Within DFT-r2SCAN, 3C-SiC (space group F-43m) (-2% biaxial strain in the (111) plane) is found to have an average volume per atom of 10.0 Å³/atom. In experiments on unstrained SiC (F-43m), the volume is 10.35 Å³/atom (diffraction).
SnGeSi2O8 (space group #47) (+1% uniaxial strain along [010]) was studied in DFT-PBEsol, where its average volume per atom equals 9.4 Å³/atom.